We ran PBEsol+D3(BJ) on ordered In0.5Ga0.5S [P3m1] and found that its average electron effective mass is 0.18 m0.
When Cu3AgSr4 [Pmm2] (-0.5% uniaxial strain along [100]) is calculated with DFT-r2SCAN, the distance from Cu to its farthest first-shell neighbor is 2.681 Å and the average transverse strain is 0.182 %.
When Zr6CN5 [C2/m] (-1% uniaxial strain along [010]) is calculated with DFT-r2SCAN, the distance from Zr to its farthest first-shell neighbor is 2.345 Å and the average transverse strain is 0.246 %.
We ran BEEF-vdW on AlPtMn [P6_3/mmc] and found that its aggregate shear-wave velocity V_S is 2.102 km/s and its Debye temperature Θ_D from the average sound velocity is 283.8 K.
When TiCdK2O4 [I-4] is calculated with MACE-MPA-0 (machine-learned potential) (remark: doubtful: it relaxed to a cell whose proportions differ from the given one's by over 8%), the bulk modulus B_0 is 40 GPa.
When Ag4Ge [P4/nbm] is calculated with PBEsol+SOC, the atomic volume is 17.5 Å3/atom.
We ran mBJ on palmierite-type strontium orthovanadate (+3% biaxial strain in the (0001) plane) and found that its average electron effective mass is 3.04 m0.
When ZnCd2HgS4 [I-42m] is calculated with PET-OMat-S (machine-learned potential) (remark: without LO-TO splitting), the top zone-centre optical mode is 285 cm⁻¹.
We ran SCAN+rVV10 on Y4CGa2 [I4/mmm] (on the lattice of Y4CSn2) and found that its D(E) averaged from about 0.2 eV below to about 0.2 eV above E_F is 0.741 states/eV per atom.
When GaYAg2GeO6 [C2] is calculated with DFT-HSE06, the average electron effective mass is 0.46 m0.
When Zr3O [R-3c] (+1% biaxial strain in the (11-20) plane) is calculated with SevenNet-0 (machine-learned potential), the atomic volume is 18.4 Å3/atom. Measurements on unstrained Zr3O (R-3c) find a volume of 17.83 Å³/atom (diffraction).
We ran DFT (LDA) on FeTeCl7 [P1] and found that its highest spin moment of any atom is 3.598 Bohr magnetons.
When ordered CaAl1.5Ga2.5 [P2] is calculated with PET-OMAD-S (machine-learned potential), the atomic volume is 20.0 Å3/atom.
When V7Ru [Im-3m] is calculated with HISS, the D(E) averaged from about 0.2 eV below to about 0.2 eV above E_F is 1.054 states/eV per atom.
We ran DFT-HSE06 on Sn2In4Ag2Au3Cu [C2] (remark: doubtful: it includes the strain energy of another functional's geometry) and found that its total-energy difference E − E(ordered Fmm2) is 1.137 meV per atom.
When Al2MoTi3 [P4/mmm] (at 4 GPa) is calculated with DFT-HSE06 (remark: doubtful: the run may have ended in a false, metastable or unconverged electronic or spin state), the D(E) averaged from about 0.2 eV below to about 0.2 eV above E_F is 0.334 states/eV per atom.
We ran DFT-r2SCAN on ordered YAs0.5Sb0.5 [P-3m1] and found that its crystal density is 5.621 g/cc, its average distance from each atom to its closest neighbor is 2.998 Å, its a-axis length is 4.222 Å and its c-axis lattice parameter is 28.66 Å.
When Ga4B3N6P [R3m] is calculated with DFT-r2SCAN, the atomic volume is 10.0 Å3/atom.
When LaCuAg3Si2 [Amm2] (-3% biaxial strain in the (001) plane) is calculated with DFT-r2SCAN, the atomic volume is 17.8 Å3/atom.
When FeTi2S4 [C2/m] (at 2 GPa) is calculated with optB88-vdW, the D(E) averaged from about 0.2 eV below to about 0.2 eV above E_F is 0.543 states/eV per atom.
We ran DFT-PBEsol on an atomically thin sheet of ordered PbS0.5Se0.5 (+0.8% biaxial strain in its plane) (remark: doubtful) and found that its directionally averaged hole effective mass (harmonic mean) is 0.173 m0.
We ran HSE03 on Cd2N [Pbcn] and found that its atomic volume is 17.1 Å3/atom.
We ran AM05 on NbTiPbBaO6 [I4/mmm] and found that its computed E_gap is 0.00 eV.
We ran WC on V2O5 [Pmma] and found that its D(E) averaged from about 0.4 eV below to about 0.4 eV above E_F is 0.175 states/eV per atom.